Calculated properties

Within DFT (r2SCAN), a barium substitutional on cesium (Ba(Cs)) in Cs2CuAuBr6 (I4/mmm) (1 in 8) is found to have a cell parameter a of 7.606 Å, a c of 11.18 Å, a ⟨d⟩ from the doped site to its 12 NNs of 3.707 Å and a change in cell volume per atom of -2.873 %. Within DFT (PBEsol), a (100)-oriented film of SrMnSi (about 10 Å thick (on the ordered crystal's own axes), with Ca for the outermost Sr) is found to have an average nearest-neighbor distance ⟨dNN⟩ of 2.535 Å, a geometric thickness (center to center of the outermost atoms) of 7.808 Å and a substituent–host nearest-neighbor distance in the film of 2.937 Å. A neutral missing antimony atom (v(Sb)) in B4PAsSb2 (I-42m) (32-atom cell) was studied in MS0, where its net magnetic moment of the simulation cell (spin only) equals 0.998 μB and its highest spin magnetic moment among all atomic sites equals 0.100 μB. Within r2SCAN+D3(BJ)-ATM, the (010) surface of MgAg5Ga6 (C2/m) (4.4 Å film) is found to have an E_vac − EF of 4.63 eV. Within DFT (LDA), the (001) face of orthorhombic lead dichloride (10.0 Å film) is found to have a theoretical energy band gap of 2.67 eV. When bulk PbCl2 (orthorhombic, Pnma) is measured, the band gap is 4.88 eV (298 K). Within DFT (PBEsol), an indium substitutional on cadmium (In(Cd)) (site 1 of 3) in Cd3ZnSe2Te2 (Pmm2) (1 in 12) is found to have a substitutional energy of 0.82 eV. Within BEEF-vdW, the (101) face of MgSc5Ni4 (P4/mmm) (12.4 Å film) is found to have a mean density of states in a window of roughly ±0.2 eV centred on EF of 0.843 states/eV per atom. cotunnite-type zirconium oxide (Pnma) was studied in r2SCANh, where its theoretical energy band gap equals 4.26 eV. As measured, ZrO2 (P21/c) has a band gap of 5.5 eV. A platinum substitutional on iridium (Pt(Ir)) in MoIr3 (P63/mmc) (1 in 18) was studied in DFT (PBEsol), where its mean density of states in a window of roughly ±0.4 eV centred on EF equals 0.658 states/eV per atom. A neutral missing scandium atom (v(Sc)) in ScZrZn2 (P4/mmm) (32-atom cell, from the pure elements) was studied in r2SCAN+SOC (remark: doubtful: it includes the strain energy of another functional's geometry), where its E_form equals 2.41 eV. The (100) face of BeHgS2 (Pna21) (6.4 Å film) was studied in DFT (r2SCAN), where its conduction band minimum below the vacuum level equals 4.03 eV. The (11-20) surface of YScCSe (R3m) (3.6 Å film) was studied in EV93, where its conduction band minimum below the vacuum level equals 2.17 eV.